Computed values

DFT-PBEsol run on MoPtCo (Cmmm, orthorhombic) finished: DOS near EF (about ±0.2 eV) = 1.141 states/eV per atom, GH = 128.1 GPa, polycrystalline Young's modulus (Hill) = 334.3 GPa, Voigt-Reuss-Hill Poisson ratio ν_VRH = 0.305, longitudinal wave speed cL in a polycrystal = 5.620 km/s, S-wave velocity of the polycrystalline material = 2.976 km/s
DFT-HSE06 run on Hf3PtCu2Zn3 (P-62m) finished: DOS near EF (about ±0.2 eV) = 0.499 states/eV per atom
DFT-HSE06 run on RhCu2Al4 (C2/m) finished: DOS near EF (about ±0.2 eV) = 0.263 states/eV per atom
DFT-PBEsol run on HfTa2Ge2 (P4/mbm, tetragonal), -2% uniaxial strain parallel to [110] finished: DOS near EF (about ±0.2 eV) = 0.259 states/eV per atom, strain-induced change in total energy = 5.385 meV/atom, applied uniaxial stress (σ > 0 for tension) = -5.241 GPa
revTPSS run on HfN (P63/mmc, hexagonal), atoms initially in the NiAs-type arrangement finished: DOS near EF (about ±0.2 eV) = 0.391 states/eV per atom, mean carrier speed at the Fermi energy = 4.851 10⁵ m/s, energy difference ΔE with respect to the P63/mmc phase = 354.6 meV/atom
DFT (LDA) run on L12 Fe3Ge, (001)-plane biaxial strain: +3%, cell clamped out of plane finished: DOS near EF (about ±0.2 eV) = 1.017 states/eV per atom, mean carrier speed at the Fermi energy = 2.201 10⁵ m/s, spin polarization P close to the Fermi level = -53.81 %, maximum atom-resolved spin moment = 2.266 Bohr magnetons; vs observed: unstrained Fe3Ge (Pm-3m): ordered moment = 2.2 μB (for Fe, magnetization and Mossbauer spectroscopy)
DFT-r2SCAN run on MgGa (C2/m, monoclinic), +0.8% uniaxial strain parallel to [001] (remark: doubtful: the cells may differ in a second way, such as a distortion that only some of them made, so their differences needn't come from the stated change) finished: DOS near EF (about ±0.2 eV) = 0.342 states/eV per atom, mean carrier speed at the Fermi energy = 10.88 10⁵ m/s, strain-induced change in total energy = -0.118 meV/atom, applied uniaxial stress (σ > 0 for tension) = 0.048 GPa
OFR2 run on Mn2Hf3Si4 (C2/m, monoclinic), (001)-plane biaxial strain: +2.25%, cell clamped out of plane finished: DOS near EF (about ±0.2 eV) = 0.548 states/eV per atom
DFT-PBEsol run on Ir3Pd2Cu (P-3m1), at 3 GPa finished: DOS near EF (about ±0.2 eV) = 1.319 states/eV per atom
DFT-PBEsol run on SrScAg2Ga2 (P-3m1, trigonal), +1.5% uniaxial strain parallel to [0001] finished: DOS near EF (about ±0.2 eV) = 0.523 states/eV per atom, strain-induced change in total energy = 1.266 meV/atom, applied uniaxial stress (σ > 0 for tension) = 1.255 GPa
rev-vdW-DF2 run on LuFe2O4 (R-3m, rhombohedral) finished: DOS near EF (about ±0.2 eV) = 0.522 states/eV per atom, spin polarization P close to the Fermi level = -90.29 %, maximum atom-resolved spin moment = 3.806 Bohr magnetons
DFT-PBEsol run on Fe4CoGe2 (R-3m, rhombohedral) finished: DOS near EF (about ±0.2 eV) = 0.524 states/eV per atom, spin polarization P close to the Fermi level = 19.85 %, maximum atom-resolved spin moment = 2.291 Bohr magnetons
AM05 run on SnSiSe (P4/nmm, tetragonal) finished: DOS near EF (about ±0.2 eV) = 0.287 states/eV per atom
SCAN+rVV10 run on Sc5AgAu4 (P4/mmm) (remark: doubtful) finished: DOS near EF (about ±0.2 eV) = 0.601 states/eV per atom
TM run on NbMoWSSe5 (Cm, monoclinic) finished: DOS near EF (about ±0.2 eV) = 0.365 states/eV per atom
DFT-PBEsol run on Ca2N2Br (C2/c, monoclinic), biaxially strained by -0.5% in the (010) plane (remark: doubtful: the average over energy may be far from the value at the Fermi level itself, and can even change the other way) finished: DOS near EF (about ±0.2 eV) = 0.410 states/eV per atom